rVV10 run on β-TaNO (P21/c), (001) surface, 10.3 Å film finished: calculated min. direct gap = 1.833 eV [experimental value: bulk TaNO (P21/c): smallest direct gap 2.67 eV (powder, optical)]
WC run on RhAl3 (P4/mmm), (110) surface, 8.0 Å film finished: WF = 4.38 eV
PET-MAD-S 1.6 (machine-learned potential) run on Ta2W2Mo (I4mm) finished: C44 = 79.93 GPa, VRH Poisson's ratio = 0.318, polycrystalline longitudinal sound velocity = 4.201 km s⁻¹, transverse wave speed cT in a polycrystalline solid = 2.171 km s⁻¹, Debye temperature from elastic wave velocities = 283.4 K
DFT-LDA run on In3P2As (P3m1, trigonal), (11-20) slab, 6.3 Å thick finished: CBM depth below vacuum = 4.79 eV
DFT (PBE) run on Hg5Se2Te3 (Imm2) finished: lattice constant a = 4.601 Å, lattice parameter b = 22.98 Å, c-axis lattice parameter = 6.473 Å
LAK run on ordered In0.5Al0.5P0.5As0.5 (R3m, rhombohedral), substitutional selenium impurity at the arsenic site, sublattice concentration 1/7 (remark: doubtful: it includes the strain energy of another functional's geometry) finished: ΔE_sub = 0.85 eV
DFT (PBEsol) run on HfN (P63/mmc), (10-10) surface, 10.8 Å film finished: WF = 3.81 eV [experimental value: HfN (Fm-3m): work function 3.7 eV]
DFT (PBEsol) run on In2GaTe2Se (P3m1, trigonal) finished: lowest optical-branch frequency at the BZ center (negative for an imaginary mode) = 61.19 cm⁻¹
MS2 run on CuAu-ordered In0.5Ga0.5Sb, neutral lithium interstitial, 32 atoms per supercell, pure elements as reference (remark: doubtful: it includes the strain energy of another functional's geometry) finished: formation energy = -0.05 eV
DFT (PBE) run on ordered Zr0.25Ti0.75N (R-3m, rhombohedral), (11-20) slab, 6.1 Å thick finished: average nearest-neighbor distance ⟨dNN⟩ = 2.022 Å, slab thickness between the outermost nuclei = 4.691 Å, shortest interatomic contact = 1.952 Å
HSE06+D3(BJ) run on rock-salt cesium iodide, (001) slab, 7.8 Å thick finished: calculated energy band gap = 4.83 eV [experimental value: bulk CsI (Pm-3m): band gap 6.2 eV]
TPSS run on β-Ga2O3 (C2/m) finished: calculated widest band gap in the vicinity of the Fermi level = 2.375 eV, calculated energy separation between the highest filled and lowest empty states = 2.375 eV [experimental value: band gap 4.8 eV (approximate)]